First-principles data

| Compound | Space group | System | Theory | Remark | Result | experiment |
|---|---|---|---|---|---|---|
| Ti2Co3Ag | R-3m | - | MACE-MPA-0 (machine-learned potential) | - | volume 14 Å³/atom | - |
| lithium manganese(II) phosphate | I-4 | - | GGA-PBE | - | calculated band gap 2.7 eV | - |
| TaW2MoS8 | P3m1 | - | GFN1-xTB (tight binding) | without LO-TO splitting | highest zone-center phonon frequency 446 cm-1 | - |
| Ba2BiTaO6 | C2/m | biaxially strained by -0.5% in the (001) plane | PBE0@PBE | - | calculated band gap 4.2 eV | Ba2BiTaO6 (R-3): band gap 3.2 eV (film, 40 nm, optical absorption) |
| Ti2SiGe | C2/m | -3.6% biaxial strain in the (010) plane | WC | - | density of states within about 0.2 eV of the Fermi level 0.479 states/eV per atom | - |
| ordered Ta1.5Nb0.5S5 | P4mm | P = 1 GPa | GGA-PBEsol | - | density of states within about 0.4 eV of the Fermi level 0.448 states/eV per atom | - |
| Zn4SnSiO8 | I-4 | on the lattice of Zn4GeSiO8 | GGA-PBE | - | mean electron effective mass 0.27 m_e | - |
| Ni4NbZrSi4 | Cmmm | - | MACE-MPA-0 (machine-learned potential) | - | bulk modulus 177 GPa | - |
| Sc2InN3 | Immm | biaxially strained by +1.2% in the (001) plane | GGA-PBEsol | - | static dielectric constant 49 | - |
| ordered ZnTe0.75S0.25 | P-43m | (001)-plane biaxial strain: -2.4%, cell clamped out of plane | rSCAN | - | hole mass (harmonic mean over directions) 0.256 m_e | - |
| ordered PbSe0.5Te0.5 | P4mm | +0.5% [001] uniaxial strain | r²SCAN | without LO-TO splitting | highest zone-center phonon frequency 108 cm-1 | - |
| T′-La2CuO4 | I4/mmm | +1.5% uniaxial strain along [100] | GGA-PBEsol | - | lattice constant c 12.46 Å; density 6.835 g/cm³; mean distance to the nearest neighbour 2.192 Å; shortest distance from Cu to its first shell of neighbours 1.965 Å; longest distance from Cu to its first shell of neighbours 2.010 Å; mean transverse strain -0.506 % | unstrained La2CuO4 (Cmce): density 7.03 g/cm³ (single crystal, annealed in N2); unstrained La2CuO4 (tetragonal, I4/mmm): a = 3.81, c = 13.18 Å |
| NbTaV2Si4 | Pmmm | - | GGA-PBEsol | - | density of states within about 0.2 eV of the Fermi level 0.595 states/eV per atom | - |
| CdTiH3F3 | Pmmm | - | GGA-PBEsol | - | formation energy -1.4 eV/atom | - |
| wurtzite indium monoantimonide | - | [0001], [11-20] shear strain component = +1.5% | PBE+D3(BJ) | - | energy relative to the unstrained cell 0.370 meV/atom; shear stress 0.224 GPa | - |
| Cu3Au-type Ag3Au | - | - | GGA-PBEsol | - | density 12.96 g/cm³; mean distance to the nearest neighbour 2.868 Å; lattice constant a 4.056 Å; mean distance from the Ag site to its 12 nearest neighbours 2.868 Å | - |
| CoNi2Pd2 | R3m | on the lattice of CoNi2Cu2 | r²SCAN | - | density of states within about 0.2 eV of the Fermi level 0.900 states/eV per atom; spin polarisation near the Fermi level -66.39 %; largest spin moment on one atom 1.960 μB | - |
| RbPb2I5 | I4/mcm | biaxially strained by +2.25% in the (110) plane | GGA-PBEsol | - | energy relative to the unstrained cell 3.696 meV/atom; mean in-plane stress, positive in tension 0.665 GPa | - |
| In2AlSbAs2 | I-4m2 | (001)-plane biaxial strain: -3%, cell clamped out of plane | PET-OMat-S (machine-learned potential) | - | lowest optical phonon at the zone centre (negative if imaginary) 35.36 cm⁻¹ | - |
| ordered Mg0.5Zn0.5O | Pmc2_1 | - | GGA-PBEsol | doubtful | hole mass (harmonic mean over directions) 0.974 m_e | - |
| ZrNbO4 | R-3m | -2.25% [11-20] uniaxial strain | GGA-PBEsol | - | volume 10 Å³/atom | - |
| BaSrHfTiO6 | Pmmm | - | GGA-PBEsol | - | energy relative to the P42/mmc order -1.886 meV/atom | - |
| TaPdGe | P-62m | - | MACE-MPA-0 (machine-learned potential) | - | volume 16 Å³/atom | - |
| LiScAs2O7 | C2 | -2.4% [100] uniaxial strain | GGA-PBEsol | - | longest distance from Li to its first shell of neighbours 2.166 Å; mean transverse strain 0.614 % | - |